Calculated properties

Within BLYP, ordered Zr0.2Ti0.8N (No. 166) is found to have a computed E_gap of 0.00 eV.
VPtS2Se2 (No. 12) was studied in DFT-r2SCAN, where its computed E_gap equals 0.00 eV.
Ag3Cu2AuSn2 (No. 160) was studied in DFT-PBE, where its computed E_gap equals 0.00 eV.
Within PBEsol+D3, NaCl-type indium monotelluride (at 2 GPa) is found to have an average volume per atom of 27.5 Å3/atom. As measured, InTe (Fm-3m) at ambient pressure has a volume of 29.22 Å³/atom (diffraction).
CaMg2Bi2 (P-3m1) (+1% uniaxial strain along [1-100]) was studied in PBEsol+D3, where its average volume per atom equals 29.2 Å3/atom. Measurements on unstrained CaMg2Bi2 (P-3m1) find a volume of 29.57 Å³/atom (173 K, diffraction).
Within WC, Zr2CN (No. 166) is found to have a mean density of states in a window of roughly ±0.2 eV centred on E_F of 0.257 states/eV per atom and a mean Fermi speed of 8.037 10⁵ m/s.
TaCrH (No. 38) was studied in PW91, where its mean density of states in a window of roughly ±0.2 eV centred on E_F equals 0.593 states/eV per atom and its mean Fermi speed equals 3.920 10⁵ m/s.
Within DFT-PBEsol, Zr2TiPdSi4 (No. 6) ([001] axis strained uniaxially by +1.5%) is found to have a mean density of states in a window of roughly ±0.2 eV centred on E_F of 0.401 states/eV per atom, a strain energy of 1.009 meV/atom and an applied uniaxial stress (σ > 0 for tension) of 1.303 GPa.
LiAg2 (No. 164) was studied in PET-OMAD-S (machine-learned potential) (remark: without LO-TO splitting), where its highest phonon wavenumber at q = 0 (without LO–TO splitting) equals 373 cm⁻¹.
Within DFT-r2SCAN, Al4Zr2C5 (No. 166) (-0.75% (0001) biaxial strain) is found to have a unit-cell edge length a of 3.316 Å, a c-axis length of 41.13 Å, a ρ_calc of 4.458 g/cm3, a mean NN distance of 2.083 Å, a minimum first-shell distance around Al of 1.937 Å and a longest Al bond length in the first coordination shell of 2.167 Å.
BaMnSb2 (I4/mmm) (-1% biaxial strain in the (001) plane) was studied in DFT-PBE, where its computed E_gap equals 0.00 eV.
Within PET-OMat-S (machine-learned potential), Ir2Pd2GeSi3 (No. 6) is found to have a lowest zone-centre optic mode frequency (negative when imaginary) of 81.43 cm⁻¹.
Within vdW-DF-cx, InScO3 (No. 156) (+2.4% (11-20) biaxial strain) is found to have an electron effective mass m* of 0.33 m₀.
CeSi (Pnma) (-1% uniaxial strain along [010]) was studied in DFT-PBE, where its average volume per atom equals 23.2 Å3/atom. When unstrained CeSi (Pnma) is measured, the volume is 24.42 Å³/atom (diffraction).
Within DFT-PBEsol, cerium monoxide (No. 160) (at 3 GPa) (remark: not the ground state) is found to have a relative volume variation of -2.932 %.
Within PW91, ScAgO3 (Pm-3m) is found to have a computed E_gap of 0.00 eV.
Within MACE-MPA-0+D3(BJ) (machine-learned potential), titanium orthosilicate (No. 3) is found to have a Hill shear modulus of 21.35 GPa, an E_Hill of 50.33 GPa, an isotropic Poisson ratio (VRH) of 0.179, a longitudinal sound speed in the polycrystalline material of 4.599 km/s, a transverse acoustic velocity v_T in polycrystalline form of 2.876 km/s and a Debye characteristic temperature from elastic data of 382.4 K.
Within PET-OMAD-S (machine-learned potential), a free-standing 2D crystal of TiSnTaSe6 is found to have a formation energy of -0.70 eV/atom.
Within HSE06@PBE, rock-salt lithium iodide (-3% (001) biaxial strain) is found to have a computed E_gap of 5.16 eV. Experiment gives unstrained LiI (rock salt, Fm-3m) a band gap of 6.1 eV (mostly low-temperature values).
Within CHGNet 0.3.0 (machine-learned potential), O3-NaScO2 (+1.5% (0001) biaxial strain) is found to have a strain energy of 3.831 meV/atom and a mean in-plane stress (negative in compression) of 3.191 GPa.
Within DFT-r2SCAN, rhodium (No. 225) is found to have a mean density of states in a window of roughly ±0.2 eV centred on E_F of 1.281 states/eV per atom and a mean Fermi speed of 6.207 10⁵ m/s.
Within DFT (LDA), InFe2GaO6 (No. 164) (spin-restricted) is found to have a mean density of states in a window of roughly ±0.2 eV centred on E_F of 0.921 states/eV per atom.
Within r2SCAN+rVV10, Ti3Mo3Co7 (R3m) (-1.5% biaxial strain in the (11-20) plane) is found to have a mean density of states in a window of roughly ±0.4 eV centred on E_F of 1.235 states/eV per atom, a strain energy of 8.268 meV/atom and a mean in-plane stress (negative in compression) of -7.368 GPa.
Within DFT (LDA), Tl2CsScF6 (No. 87) (remark: doubtful) is found to have a hole effective mass (harmonic mean over directions) of 1.412 m₀.
D022-TiGa3 was studied in DFT-PBEsol, where its mean density of states in a window of roughly ±0.2 eV centred on E_F equals 0.371 states/eV per atom and its mean Fermi speed equals 5.455 10⁵ m/s.
WGeSi (Cm) was studied in DFT-PBEsol, where its mean density of states in a window of roughly ±0.2 eV centred on E_F equals 0.159 states/eV per atom.
Fe4Co5Pt (No. 65) ([001] axis strained uniaxially by -1%) was studied in DFT (LDA), where its mean density of states in a window of roughly ±0.2 eV centred on E_F equals 1.057 states/eV per atom, its spin polarization near E_F equals -62.32 % and its maximum local spin moment equals 2.611 μ_B.
GeSi2C3 (No. 186) (at the lattice parameters of SnSi2C3) was studied in DFT-r2SCAN, where its Hill shear modulus equals 159.2 GPa, its E_Hill equals 338.7 GPa, its second-order elastic constant C11 equals 362.0 GPa, its second-order elastic constant C12 equals 32.90 GPa and its second-order elastic constant C13 equals -0.46 GPa.
Within optB88-vdW, HfSnSe4 (No. 164) is found to have a hole effective mass (harmonic mean over directions) of 0.612 m₀.
sodium thiophosphate (No. 114) was studied in DFT-PBEsol, where its average volume per atom equals 20.9 Å3/atom. As measured, it has a volume of 21.44 Å³/atom (300 K, diffraction).
BaCoAgIn2 (I4mm) was studied in SevenNet-0 (machine-learned potential) (remark: without LO-TO splitting), where its highest phonon wavenumber at q = 0 (without LO–TO splitting) equals 174 cm⁻¹.
ScInN2 (R-3m) (at 8 GPa) was studied in DFT-r2SCAN, where its lowest zone-centre optic mode frequency (negative when imaginary) equals 153.3 cm⁻¹, its average ε_∞ equals 7.935, its long-wavelength refractive index n_∞ averaged over polarisation directions equals 2.817 and its double refraction (n_e − n_o) equals -0.083.